DFT results

Q: What does DFT-LDA give for a 2D slab of bismuth thiobromide (P21/m) (2L)?
A: The ionisation energy is 6.91 eV.

Q: What does MS-B86bl give for substitutional manganese on the iron site (site 2 of 2) in Fe4CoNi15 (P4/mmm) (25% Mn-doped)?
A: The density of states within about 0.4 eV of the Fermi energy is 0.696 states/eV per atom, the DOS spin polarization near E_F is -55.60 %, the total spin magnetic moment of the cell is 25.36 μ_B and the highest spin moment of any atom is 3.587 μ_B.

Task: estimate the DFT (PBEsol) result for K2PdH6 (Fm-3m).
Answer: longitudinal wave velocity of the polycrystalline aggregate 3.490 km/s, transverse wave speed c_T in a polycrystalline solid 1.956 km/s and Debye characteristic temperature from elastic data 265.1 K

Q: What does AM05 give for Pb2Sn4SSe5 (P1)?
A: The calculated electronic gap between occupied and empty levels is 0.058 eV.

Q: What does vdW-DF3-opt1 give for SrCaHgP2 (Cmc21)?
A: The electron effective mass is 0.12 m_e.

Task: estimate the r2SCAN meta-GGA result for Hf5SnSb2(101) (I4/mcm) (10.0 Å thin film).
Answer: calculated E_gap 0.00 eV

Task: estimate the HSE06 hybrid DFT result for Fe6Pd3PtNi4 (P1).
Answer: calculated E_gap 0.00 eV

Q: What does HSE06 hybrid DFT give for Au3Ag4(010) (Immm) (4.1 Å thin film) (remark: doubtful)?
A: The vacuum work function is 4.61 eV.

Q: What does DFT (PBEsol) give for Pd3AuCu(001) (C2/c) (4.5 Å thin film)?
A: The calculated E_gap is 0.00 eV.

Task: estimate the PET-OMat-S (machine-learned potential) result for substitutional zirconium on the yttrium site in KYSiS4 (P21) (1 out of 4).
Answer: ΔE_sub 1.84 eV

Task: estimate the MACE-MPA-0 (machine-learned potential) result for Zr5Se8 (R-3m).
Answer: formation energy -1.36 eV/atom

Q: What does DFT (PBEsol) give for SnBiAs3S7 (Cm)?
A: The volume is 21.8 Å3/atom.

Task: estimate the r2SCAN meta-GGA result for Cs2RbNbOF5 (I4mm) (remark: doubtful: a missing or small moment may come from starting with too little spin, or none).
Answer: density of states within about 0.4 eV of the Fermi energy 0.281 states/eV per atom

Q: What does r2SCAN meta-GGA give for Sr4AuGa(110) (P4/mmm) (10.9 Å thin film)?
A: The density of states within about 0.2 eV of the Fermi energy is 0.913 states/eV per atom.

Q: What does r2SCAN+SOC give for a neutral carbon interstitial defect in Sc2HfB6 (P6/mmm) (27-site supercell, all Δμ = 0 relative to the elemental phases) (remark: doubtful: it includes the strain energy of another functional's geometry)?
A: The formation energy E_f is 3.46 eV.

Experimentally, Ca3Al2Si2 (Immm) has a volume of 23.85 Å³/atom (diffraction).
Q: What does CHGNet 0.3.0 (machine-learned potential) give for Ca3Al2Si2 (Immm)?
A: The volume is 24.3 Å3/atom.